Calculated properties

ordered Mg0.5Hg0.5O [R-3m, #166] (+2.4% [0001] uniaxial strain) was studied in HSE, where its calculated E_gap equals 3.04 eV. Within r²SCAN, PtSeSr2 [P4/mmm, #123] (at the lattice parameters of Ba2PtSe) is found to have a calculated E_gap of 1.37 eV. ZrTiPbN2 [Cmcm] was studied in HSE, where its calculated E_gap equals 0.00 eV. Within HSE, GaN3Sc2 [I4/mmm, #139] is found to have a calculated E_gap of 1.51 eV. Within r²SCAN, CoNi2Y3 [P4/mmm, #123] is found to have a calculated E_gap of 0.00 eV. Within rVV10, MoNb3S8 [R3m, #160] ((0001)-plane biaxial strain: -1.5%) is found to have a calculated E_gap of 0.00 eV. BiCsF6K2 [R3, #146] (at 3 gigapascals) was studied in evGW@r2SCAN, where its calculated E_gap equals 8.68 eV. HfTe [I4_1md, #109] was studied in TM, where its calculated E_gap equals 0.00 eV. In experiments on GeTe2 (phase not stated), the optical gap is 0.81 eV (film, annealed at 120 °C, partly crystallised, Tauc plot). GeTe2 [P2_1/c, #14] was studied in HSE06+D3(BJ), where its calculated E_gap equals 0.59 eV. As measured, unstrained MgSiP2 (chalcopyrite, I-42d) has a band gap of 2.34 eV (UV-vis-NIR transmittance). Within HSE, chalcopyrite MgSiP2 [I-42d] (+3% uniaxial strain along [100]) is found to have a calculated E_gap of 1.88 eV. Within HSE, ordered Cd0.5Mg0.5S [P4/mmm, #123] is found to have a calculated E_gap of 1.23 eV. Within PBE0, ordered AlP0.25As0.75 [P-4m2, #115] is found to have a calculated E_gap of 2.83 eV. LaO10Pd4Y3 [Pm, #6] was studied in HSE, where its calculated E_gap equals 2.92 eV. Within HSE03+SOC, GaMo6Ti [Amm2, #38] is found to have a calculated E_gap of 0.00 eV. Within SOGGA, Ag10PtAu [Fmmm] is found to have a calculated E_gap of 0.00 eV. RbICl2 [P63/mmc] was studied in rMS-RPBEl, where its calculated E_gap equals 2.76 eV. Within HSE, ordered Sc2Si0.5Ge0.5S [I-4m2, #119] is found to have a calculated E_gap of 0.00 eV. ordered Cd0.5Zn0.5S [R3m, #160] was studied in HSE, where its calculated E_gap equals 2.39 eV. Within HSE, ordered PdNi2Zn0.5Cd2.5 [I4/mmm, #139] is found to have a calculated E_gap of 0.00 eV. ordered Na1.5Li0.5SrO2 [Cm, #8] was studied in HSE, where its calculated E_gap equals 4.40 eV. Within HSE, Co2N [Pnnm, #58] (+1.8% shear deformation between [010] and [100]) is found to have a calculated E_gap of 0.00 eV. Within HSE, Br2Cs [C2/m, #12] is found to have a calculated E_gap of 3.23 eV. AlAs3In2 [P3m1, #156] was studied in HSE, where its calculated E_gap equals 1.01 eV. Mo4Nb2Ru [R3m, #160] was studied in HSEsol, where its calculated E_gap equals 0.00 eV.